Simulation summary

[HSE] tetragonal B5N2P2As [I-4m2], at 7.5 GPa: calculated bandgap energy = 1.0 eV
[HSE] hexagonal Ni2C [P-62m]: calculated bandgap energy = 0.0 eV
[rSCAN] rhombohedral Ti2GaN [R3m], on the lattice of Ti2AlN: calculated bandgap energy = 0.0 eV
[HSE] tetragonal ZrPd2Au [I4/mmm]: calculated bandgap energy = 0.0 eV
[GGA-PBEsol] In4NP3 [Cm], on the lattice of In4NAs3: calculated bandgap energy = 0.0 eV
[HSE] triclinic CsSnGaF6 [P1] (remark: doubtful: this method may have relaxed the cell to another structure than the given one): calculated bandgap energy = 5.6 eV
[HSE] trigonal SnSi3O8 [P3]: calculated bandgap energy = 5.5 eV
[HISS] hexagonal Mn2Ge [P63/mmc], +1.5% shear strain between [0001] and [11-20]: calculated bandgap energy = 0.0 eV
[HSE] β-K2SO4-type Ba2SiO4: calculated bandgap energy = 6.4 eV
[MS0] monoclinic In3GaTe2S2 [Cm]: calculated bandgap energy = 0.9 eV
[HSE] orthorhombic CaZr2SO8 [Cmmm]: calculated bandgap energy = 3.1 eV
[DFT-LDA] orthorhombic Rh2PtCuAl4 [C222]: calculated bandgap energy = 0.0 eV
[r²SCAN] tetragonal Sn13C [I-4m2]: calculated bandgap energy = 0.0 eV
[HISS+SOC] gamma-TaNO, -3% uniaxial strain along [001]: calculated bandgap energy = 4.1 eV [lab value: unstrained TaNO (C2/m): band gap = 2.03 eV (powder, optical)]
[HSE] rhombohedral CsAg2CeCl6 [R3]: calculated bandgap energy = 3.8 eV
[rev-vdW-DF2] tetragonal ScZn2Sb [I4/mmm], on the lattice of ScAu2Sb: calculated bandgap energy = 0.0 eV
[r2SCAN+D3(BJ)] ZrW2MoSi8 [Pmmm]: calculated bandgap energy = 0.0 eV
[HISS+SOC] trigonal CaPbSO6 [P312]: calculated bandgap energy = 4.5 eV
[HSE] tetragonal CaCu2SiSe4 [I-42m]: calculated bandgap energy = 2.3 eV
[GGA-PBEsol] Ga7AsSb6 [R3m], on the lattice of In7AsSb6: calculated bandgap energy = 0.0 eV
[HSE06+D3(BJ)] As4Se5 [P21/m], at 3 GPa: calculated bandgap energy = 1.2 eV
[r²SCAN] rhombohedral GaAl6As5P2 [R3m]: calculated bandgap energy = 1.7 eV
[DSH] orthorhombic Sc7GaN8 [Cmmm]: calculated bandgap energy = 1.5 eV
[PBEsol0] AlBN2 [P3m1]: calculated bandgap energy = 6.2 eV
[PBEsol0] c-TiS2: calculated bandgap energy = 0.6 eV [lab value: TiS2 (C6, P-3m1): optical gap = 0.7 eV (298 K, Ti1+xS2, x near 0)]
[HSE06+D3(BJ)] rhombohedral YGaSe3 [R3m], on the lattice of YInSe3: calculated bandgap energy = 0.8 eV
[HSE] tetragonal Ni3ZnAl2 [P4/mmm]: calculated bandgap energy = 0.0 eV
[WC] MgCd3SeTe3 [Cm]: calculated bandgap energy = 0.7 eV
[HSE] orthorhombic Rb4AuBr3 [Cmmm], on the lattice of Cs4AuBr3: calculated bandgap energy = 3.7 eV
[r²SCAN] tetragonal Ga3PSb2 [I-4m2], at 0.5 GPa: calculated bandgap energy = 0.5 eV
[r²SCAN] wurtzite MgSe [P63mc], -2.4% biaxial strain in the (10-10) plane: calculated bandgap energy = 3.4 eV [lab value: unstrained MgSe (zincblende, F-43m): band gap = 4.0 eV]
[HSE] VAlB [Cmcm]: calculated bandgap energy = 0.0 eV